Computed values

According to PBE+D3(BJ), monoclinic VSn2NbS8 in P2/m has a DOS near EF (about ±0.4 eV) of 0.309 states/eV per atom, a spin polarisation near the Fermi level of 54.04 % and a largest atomic spin magnetic moment of 1.419 Bohr magnetons.
According to LDA, hexagonal ScNi6AsP3 in P-6m2 has a DOS near EF (about ±0.4 eV) of 0.563 states/eV per atom.
According to MS2, orthorhombic Hf3TaSi8 in C222 has a DOS near EF (about ±0.4 eV) of 0.234 states/eV per atom.
At the PBE level, wolframite-type iron tungstate (+0.8% uniaxial strain along [001]) shows a DOS near EF (about ±0.4 eV) of 0.459 states/eV per atom, a spin polarisation near the Fermi level of -99.84 %, a largest atomic spin magnetic moment of 3.574 Bohr magnetons, an energy difference ΔE with respect to the unstrained lattice of 0.403 meV/atom and a tension-positive uniaxial stress of 1.606 GPa. As measured, unstrained FeWO4 (P2/c) has an ordered moment of 4.75 μB (for Fe, 30 K, neutron powder diffraction).
At the PBE+D3(BJ) level, orthorhombic NbW3S8 in Pmm2 (+1.2% biaxial strain in the (010) plane) shows a DOS near EF (about ±0.4 eV) of 0.225 states/eV per atom, an energy difference ΔE with respect to the unstrained lattice of 4.526 meV/atom and a half-trace of the in-plane stress tensor (compression negative) of 3.278 GPa.
According to PBEsol, trigonal ordered Ta0.375Nb0.625C in P3m1 has a DOS near EF (about ±0.4 eV) of 0.738 states/eV per atom.
According to PBE+D3(BJ), tetragonal Ca3AsNbO7 in I4mm has a DOS near EF (about ±0.4 eV) of 0.069 states/eV per atom.
At the PBE level, monoclinic NiVTe4 in P2_1/m (+2.4% uniaxial strain along [010], other dimensions held) shows a DOS near EF (about ±0.4 eV) of 0.579 states/eV per atom.
According to r²SCAN, tetragonal Re2MoO9 in P4/mmm (+2.4% biaxial strain in the (001) plane) has a DOS near EF (about ±0.4 eV) of 0.180 states/eV per atom.
At the PBE+D3(BJ) level, beta-molybdenum ditelluride (+3% biaxial strain in the (001) plane) shows a DOS near EF (about ±0.4 eV) of 0.401 states/eV per atom, an energy difference ΔE with respect to the unstrained lattice of 20.47 meV/atom and a half-trace of the in-plane stress tensor (compression negative) of 4.453 GPa.
At the LDA (VWN) level, monoclinic Nb2TaCo3 in Cm shows a DOS near EF (about ±0.4 eV) of 1.031 states/eV per atom.
At the r²SCAN level, orthorhombic Pd2NiB3 in Cmcm shows a DOS near EF (about ±0.4 eV) of 0.298 states/eV per atom.